Simulation summary

LiRuIn2 (Fm-3m), compare: mixture | LDA | volume in LDA 16.06 Å³ per atom | formation energy in LDA -0.198 eV per atom [experiment: volume = 16.69 Å³/atom (diffraction)]
Nb2PTe2 (P-3m1, #164) | r2SCAN+rVV10 | volume 22.8 Å³/atom
K2Zr(PO4)2 (P-3, #147) | r2SCAN | electronic permittivity 2.55 | lowest optical vibration 91 cm⁻¹ | highest vibration at Γ, with the longitudinal shift 1195 cm⁻¹ | largest principal refractive index 1.61 | largest principal Born charge of Zr 5.72 e
TaO2I (Cmcm) | HSE06 | calculated least direct gap 1.82 eV
KCuH3 (I4/mmm) | r2SCAN | formation energy -0.07 eV/atom
Sr3YbS4 (Pm-3m) | r2SCAN | volume 26.3 Å³/atom
NaAl5Ge (P4/nmm, #129) | r2SCAN+rVV10 | formation energy -0.07 eV/atom
NbMoB2 (Amm2, #38) | time-dependent LDA | main peak of electron energy loss by TDDFT 24.5 eV